- GaMgSScSe₂Te (No. 1): HSE06 density 3.805 g/cm³, mean distance to the nearest neighbour 2.432 Å, lattice constant a 5.670 Å, lattice constant b 5.920 Å, lattice constant c 7.139 Å, mean distance from the Sc site to its 4 nearest neighbours 2.601 Å
- KTlO (C2/m), +0.8% uniaxial strain along [100]: vdW-DF electron effective mass 0.41 m_e
- BeZn3S4 (P-43m): r²SCAN formation energy -1.03 eV/atom
- CaI₄K₂ (No. 12), on the lattice of CaTl2I4: GGA-PBEsol bulk modulus 13 GPa
- F₆NNbO₂ (No. 12), on the lattice of VNO2F6: HSE06+D3(BJ) theoretical band gap 6.04 eV
- CaIn₂Sb (No. 123), on the lattice of CaIn2Bi: r²SCAN density of states within about 0.2 eV of the Fermi level 0.403 states/eV per atom
- BaPb₂Te₃ (No. 164), +1% biaxial strain in the (0001) plane, other dimensions held: rMS-RPBEl hole mass (harmonic mean over directions) 0.379 m_e, energy relative to the unstrained cell 1.513 meV/atom, mean in-plane stress, positive in tension 0.704 GPa
- NbRh2Zn (I4/mmm), +5.4% shear strain between [001] and [110]: r2SCAN-L theoretical band gap 0.00 eV
- AuIn₅Pd₃Sn₃ (No. 8): SevenNet-0 (machine-learned potential) bulk modulus 64 GPa
- TiNb4 (I4/m), on the lattice of TiMo4: GGA-PBEsol density of states within about 0.2 eV of the Fermi level 1.423 states/eV per atom
- Ru₂SiTi (No. 225): GGA-PBEsol density of states within about 0.2 eV of the Fermi level 0.035 states/eV per atom
- Ge₆TiZr₂ (No. 21): PET-OMat-S (machine-learned potential) bulk modulus 107 GPa
- C₂Ca-II: PBEsol+D3 (remark: doubtful: it includes the strain energy of another functional's geometry) formation energy 0.07 eV/atom [lab value: C2Ca (C11, I4/mmm): formation enthalpy -59.8 kJ/mol (298 K)]
- CuLaOS (No. 160): GGA-PBEsol volume 22.0 Å³/atom [lab value: CuLaOS (P4/nmm): volume 17.00 Å³/atom (diffraction)]
- HfSe₈Sn₃ (No. 164), on the lattice of VSn3Se8: HSE06+D3(BJ) theoretical band gap 0.53 eV
- SSiZr (No. 129), -2% biaxial strain in the (110) plane: PET-OMat-S+D3(BJ) (machine-learned potential) (remark: without LO-TO splitting) highest zone-center phonon 403 cm-1 [lab value: unstrained SSiZr (tetragonal PbFCl-type, P4/nmm): highest zone-centre phonon 347 cm⁻¹ (single crystal, 300 K, Raman spectroscopy)]
- In4Al3Sb7 (R3m), -1.5% biaxial strain in the (0001) plane: GGA-PBEsol energy relative to the unstrained cell 4.612 meV/atom, mean in-plane stress, positive in tension -1.550 GPa
- La₃LuO₉Y₂ (No. 156): r²SCAN lattice constant a 3.791 Å, lattice constant c 17.87 Å, density 6.823 g/cm³, mean distance to the nearest neighbour 2.333 Å, shortest distance from Y to its first shell of neighbours 2.246 Å
- Al₅Cu₂ (No. 166), +1.6% biaxial strain in the (0001) plane, other dimensions held: r²SCAN density of states within about 0.2 eV of the Fermi level 0.333 states/eV per atom, energy relative to the unstrained cell 5.373 meV/atom, mean in-plane stress, positive in tension 3.578 GPa
- EuFLiTe (No. 129): r²SCAN (remark: without LO-TO splitting) highest zone-center phonon 386 cm-1
- Cu₃NbSe₄ (No. 121): PET-OMat-S (machine-learned potential) lowest optical phonon at the zone centre (negative if imaginary) 51.01 cm⁻¹
- HgPbSn₂Te₄ (No. 74), Imma order with 46% unlike pairs: r²SCAN density 7.515 g/cm³, mean distance to the nearest neighbour 3.150 Å, lattice constant a 8.898 Å, lattice constant b 8.995 Å, lattice constant c 12.76 Å
- BaCa3Zn2N2As2 (Pm): PET-OMat-S (machine-learned potential) shear modulus (Hill average) 29.41 GPa, Young's modulus (Hill average) 74.53 GPa, Poisson's ratio (Hill average) 0.267, longitudinal speed of sound in a polycrystal 4.644 km/s, transverse speed of sound in a polycrystal 2.617 km/s, elastic Debye temperature 309.8 K
- FeLaNSn (No. 129), spins ferromagnetic: GGA-PBEsol magnetic moment 0.52 μB/atom
- ZrTe2 (Pa-3): HSE06+D3(BJ) theoretical band gap 0.00 eV
- ordered Si₃.₅Ge₀.₅C₃ (No. 160), at 2 GPa: r2SCAN+rVV10 volume 11.5 Å³/atom
- urea (CH₄N₂O) (No. 113), at 4 GPa: HSE06+D3 theoretical smallest direct gap 6.929 eV, hole mass (harmonic mean over directions) 4.270 m_e [lab value: CH4N2O (P-421m) at ambient pressure: optical gap 6.18 eV (optical data)]
- C₁₄H₄S₁₂ (No. 2), at 6 GPa: AK13 theoretical band gap 1.20 eV
- Be₃Ge₄MgP₈ (No. 5), -0.75% biaxial strain in the (001) plane: GGA-PBEsol hole mass (harmonic mean over directions) 0.304 m_e, energy relative to the unstrained cell 1.241 meV/atom, mean in-plane stress, positive in tension -1.373 GPa
- cubic Laves phase Ni₂Sc: LDA volume 12.7 Å³/atom [lab value: volume 13.72 Å³/atom (diffraction)]
- C₅RuSe₅ (No. 15), at 2 GPa: LDA electron effective mass 4.69 m_e
- Co₃FeMnNi₂Pd (No. 15): r²SCAN density of states within about 0.4 eV of the Fermi level 0.641 states/eV per atom, spin polarisation near the Fermi level -56.28 %, largest spin moment on one atom 3.682 μB, energy relative to the P-1 order -1.702 meV/atom